cubic Ga1 N4 Sc3 (Pm3̄m, #221) by DFT-HSE06 → calculated minimum direct band gap 0.473 eV
demicheleite-(Cl) (bismuth thiochloride) (Pnma, #62) by DFT (LDA) → calculated minimum direct band gap 1.753 eV; vs measured: band gap 1.89 eV (experimental value quoted from Springer Materials)